DFT results

Compound	Symmetry	Functional	Volume [Å3/atom]	measured
CsCl-type AuY	-	DFT-HSE06	23.2	volume = 22.54 Å³/atom (diffraction)
TlTaS3	Pnma	r2SCAN+rVV10	23.0	volume = 22.97 Å³/atom (diffraction)
potassium tetracyanocadmate (K2Cd(CN)4)	No. 227	revTPSS	25.3	volume = 24.06 Å³/atom (diffraction)
CuSO4·5H2O	P-1	HSE06+D3	8.4	volume = 8.72 Å³/atom (diffraction)
L12-ordered IrMn3	-	DFT-r2SCAN	14.0	-
CdCsSe3Tb	No. 63	BEEF-vdW	33.6	volume = 31.23 Å³/atom (153 K, diffraction)
NaVSi2O6	C2/c	B3LYP	11.0	volume = 10.70 Å³/atom (diffraction)
Ni12P7Yb2	No. 174	PBE+U	12.8	volume = 12.36 Å³/atom (diffraction)